First-principles data

theta-Al2O3, +4.5% [010] uniaxial strain, lateral dimensions fixed
functional: PBE0@PBE
calculated smallest direct gap: 6.713 eV
measured: unstrained Al2O3 (R-3c): band gap 9.0 eV

CaCO3 (space group Pnma), +0.8% biaxial strain in the (001) plane
functional: SCAN
calculated smallest direct gap: 5.472 eV

tetragonal scheelite NaO4I
functional: HSE06@PBE
calculated smallest direct gap: 3.955 eV

InAlPAs (space group R3m), applied [1-100]–[0001] shear of +2.25%
functional: HSE06+D3(BJ)
calculated smallest direct gap: 1.379 eV

Li6TeO6 (space group R-3)
functional: HSE06@PBE
calculated smallest direct gap: 5.147 eV

LiH2OCl (space group Cmcm), in the LiH2OBr lattice
functional: HSE06@PBE
calculated smallest direct gap: 6.600 eV

Lu3TaO7 (space group Cmmm)
functional: DFT (PBE)
calculated smallest direct gap: 3.219 eV

MgCd2Se2Te (space group P3m1)
functional: GW (G0W0@PBE)
calculated smallest direct gap: 1.445 eV

InGa4Al3Sb8 (space group R3m), P = 4 GPa
functional: r2SCAN meta-GGA
calculated smallest direct gap: 0.519 eV

Hf2GeSiO8 (space group Cmm2)
functional: PBE0@PBE
calculated smallest direct gap: 5.435 eV

Ca2HfZrS6 (space group R3), P = 8 GPa
functional: B3LYP
calculated smallest direct gap: 2.741 eV

tetragonal perovskite PbTiO3, (001) plane strained biaxially by +1.5%
functional: GW (G0W0@PBE)
calculated smallest direct gap: 3.619 eV

AlB3N4 (space group C2/m)
functional: rVV10
calculated smallest direct gap: 2.757 eV

ZnGeN2 (space group P3m1), +0.8% uniaxial strain along [11-20]
functional: B3LYP
calculated smallest direct gap: 0.690 eV
measured: unstrained ZnGeN2 (orthorhombic, Pna21): band gap 3.3 eV

Ge3S4Se2 (space group P-3m1)
functional: HSE06 hybrid DFT
calculated smallest direct gap: 1.066 eV

ordered W0.5Mo0.5O3 (space group Pm), (001) plane strained biaxially by -3%
functional: rVV10
calculated smallest direct gap: 1.941 eV

SnAs2Se4, two-dimensional (2D) nanosheet, in the SnSc2Se4 lattice
functional: HSE06 hybrid DFT
calculated smallest direct gap: 0.484 eV

HfZrTi2S8 (space group P3m1), (0001) plane strained biaxially by +3%
functional: HSEsol
calculated smallest direct gap: 0.835 eV

ordered Ge0.25Si0.75 (space group R3m), (0001) plane strained biaxially by +1.5%
functional: GW (G0W0@PBE)
calculated smallest direct gap: 1.270 eV

HfZrSnSe6 (space group P3m1)
functional: HSE06@PBE
calculated smallest direct gap: 1.699 eV

InNbC2 (space group P63mc)
functional: DFT (PBE)
calculated smallest direct gap: 1.293 eV

LaYGeI2 (space group R3m)
functional: HSE06 hybrid DFT
calculated smallest direct gap: 0.887 eV

ordered Hf0.5Zr0.5O2 (space group I-4m2), applied [110]–[001] shear of +4.5%
functional: HSE06+D3(BJ)-ATM
calculated smallest direct gap: 5.949 eV

WTe2, sheet
functional: LAK
calculated smallest direct gap: 1.087 eV